CoAg3 in #221 was studied in r²SCAN (remark: not the ground state), where its net moment equals 0.5 μB per atom.
A (100) film of FeCoNi (t_film ≈ 12 Å, surface ∥ parent {0001}_hex, Rh replacing the outermost Co) was studied in LDA, where its net moment equals 1.0 μB per atom.
A (100) film of IrCo2Ni (film thickness ca. 10 Å, Miller indices {100} referred to the underlying tetragonal lattice) was studied in GGA-PBE, where its net moment equals 1.1 μB per atom.
the TiVO4 (010) surface in #65 (9.9 Å slab) was studied in r²SCAN, where its net moment equals 0.2 μB per atom.
Within GGA-PBEsol, TiCrN2 in #123 is found to have a net moment of 0.6 μB per atom.
The (101) surface of Sm2O2Te in I4/mmm (3.8 Å film) was studied in r²SCAN, where its net moment equals 2.0 μB per atom.
Within vdW-DF-cx, L10 NiPt is found to have a net moment of 0.5 μB per atom. Measurements on Ni0.5Pt0.5 (alloy, Fm-3m) find a saturation moment per atom of 0.22 μB (average moment per atom).
Within WC, the CoAg (11-20) surface in #166 (4.1 Å slab) is found to have a net moment of 0.9 μB per atom.
Within GGA-PBEsol, a (10-10) film of FeSe (about 10 Å thick, with tellurium in place of the outermost selenium) is found to have a net moment of 0.9 μB per atom.
Within GGA-PBEsol, L12 MnNi3 in Pm-3m is found to have a net moment of 1.2 μB per atom. Experiment gives MnNi3 (Pm-3m) a saturation moment per atom of 1.1 μB (Cu3Au type, 0 K, ordered state).
Within GGA-PBEsol, a sheet of ScFeCl6 in #146 (number of layers: 1) is found to have a net moment of 0.6 μB per atom.
A (010) film of CoFe (about 8 Å thick ({110} on the underlying cubic axes), with Al for the outermost Fe) was studied in GGA-PBEsol, where its net moment equals 1.2 μB per atom.
Within LDA, the (100) surface of CaFe2P2 in I4/mmm (3.8 Å film) is found to have a net moment of 0.5 μB per atom.
Within GGA-PBEsol, the Na2LiNi3O6 (001) surface in #2 (6.2 Å slab) is found to have a net moment of 0.2 μB per atom.
Within GGA-PBEsol, the CoPd (11-20) surface in #187 (7.9 Å slab) is found to have a net moment of 1.1 μB per atom.
Mn2Fe2Ni7Pt5 in #121 was studied in GGA-PBE, where its net moment equals 1.2 μB per atom.
Within GGA-PBE, the Fe2CoNi (110) surface in #123 (6.2 Å slab) is found to have a net moment of 2.0 μB per atom.
Within r²SCAN, Rb2OsBr6 in #225 is found to have a net moment of 0.2 μB per atom.
Within GGA-PBEsol, Fe2CoNiB2 in #42 is found to have a net moment of 0.7 μB per atom.
Within GGA-PBEsol, the PdNi4 (10-11) surface in #166 (4.4 Å slab) is found to have a net moment of 0.7 μB per atom.
Within PW91, the (110) surface of tetrataenite (FeNi) (3.5 Å slab) is found to have a net moment of 1.8 μB per atom.
the BaCr2As2 (101) surface in #139 (7.6 Å slab) was studied in LDA (remark: not the ground state), where its net moment equals 1.1 μB per atom.
the RhCo (11-20) surface in #187 (7.9 Å slab) was studied in r²SCAN, where its net moment equals 1.5 μB per atom.
A (100) film of NbMnGe4 (~8 Å thick ({001} of the parent tetragonal lattice), outermost Ge replaced by Pb) was studied in WC, where its net moment equals 0.4 μB per atom.